First-principles data

Calculations on B3 MgS with DFT (PBEsol) yield an energy of formation of -1.4 eV per atom. When MgS (niningerite, Fm-3m) is measured, the formation enthalpy is -348 kJ/mol (298.15 K).
Calculations on inverse spinel CuFe2O4 (Imma, #74) with r2SCAN+D3 (remark: D3 may have made this false) yield an energy of formation of -1.4 eV per atom. In experiments on CuFe2O4 (phase not stated), the formation enthalpy is -966.5 kJ/mol (298 K).
Calculations on CoGa3 (P42/mnm, #136) with PBE0 yield an energy of formation of -0.1 eV per atom. In the lab, it shows a formation enthalpy of -118 kJ/mol (give or take 0.023, by high-temperature direct synthesis calorimetry).
With HSE06 hybrid DFT, we obtain for orthorhombic BeSiN2 an energy of formation of -1.3 eV per atom.
Calculations on RhSi (P21/c, #14) with r2SCAN+D3 yield an energy of formation of -0.9 eV per atom. In the lab, RhSi (P213) shows a formation enthalpy of -122.17 kJ/mol.
With revTPSS, we obtain for Ag2CrO4 (Pnma, #62) an energy of formation of -0.9 eV per atom. In experiments on it, the formation enthalpy is -731.74 kJ/mol (298 K).
With OFR2, we obtain for orthorhombic Ni2Si an energy of formation of -0.5 eV per atom. In the lab, it shows a formation enthalpy of -141 kJ/mol (thermochemical value of Oelsen and Samson-Himmelstjerna).
Calculations on CeRhIn5 (P4/mmm) with r2SCAN0 yield an energy of formation of -0.7 eV per atom.
Calculations on Na2CdGe2Se6 (Cc, #9) with PBE+D3 yield an energy of formation of -0.6 eV per atom.
Calculations on B20 MnSi (P213) with revPBE+D3 yield an energy of formation of -0.7 eV per atom. In experiments on it, the formation enthalpy is -58.62 kJ/mol.
Calculations on LiSn2As2 (R-3m, #166) with revPBE yield an energy of formation of -0.2 eV per atom.
Calculations on Mn2O3 (Pbca, #61) with r2SCAN meta-GGA yield an energy of formation of -2.1 eV per atom. As measured, it has a formation enthalpy of -958 kJ/mol (orthorhombic).